Simulation summary

| Compound | Symmetry | Case | Method | Remark | Result | lab value |
|---|---|---|---|---|---|---|
| Si2As2O | Cmc21 | -2.25% biaxial strain in the (100) plane, other dimensions held | PET-OMat-S (machine-learned potential) | - | elastic strain energy 3.396 meV/atom; average in-plane normal stress (+ tensile, − compressive) -1.294 GPa | - |
| WIrO4 | P-6m2 | - | DFT (LDA) | - | density of states within about 0.2 eV of the Fermi energy 0.945 states/eV per atom | - |
| L10 VIr | P4/mmm, no. 123 | +0.75% (001) biaxial strain | PET-OMat-S (machine-learned potential) | - | volume 14.0 Å3/atom | unstrained VIr (P4/mmm): volume 13.79 Å³/atom (diffraction) |
| rhombohedral iron cobalt telluride (FeCo₃Te₈) | R-3, no. 148 | - | DFT (PBE) | - | ΔHf -0.17 eV atom⁻¹ | - |
| 2H-stannic sulfide | - | -1.2% (0001) biaxial strain | PBE+D3(BJ) | without LO-TO splitting | highest-frequency Γ mode without LO–TO splitting 343 cm⁻¹ | unstrained SnS2 (P-3m1): highest zone-centre phonon 339 cm⁻¹ (single crystal, room-temperature far-infrared reflectivity) |
| tetragonal YC2 | I4/mmm | - | PET-OMAD-S (machine-learned potential) | without LO-TO splitting | highest-frequency Γ mode without LO–TO splitting 1641 cm⁻¹ | - |
| M-yttrium orthotantalate | - | - | DFT (LDA) | - | ΔHf -3.85 eV atom⁻¹ | formation enthalpy -2067 kJ/mol, or -3.571 eV/atom (powder, 298 K, oxide melt solution calorimetry) |
| hexagonal tungsten rhenium selenide (WReSe₄) | P-6m2, no. 187 | - | DFT (LDA) | - | density of states within about 0.2 eV of the Fermi energy 0.576 states/eV per atom; largest local magnetic moment (spin contribution) 0.000 μ_B | - |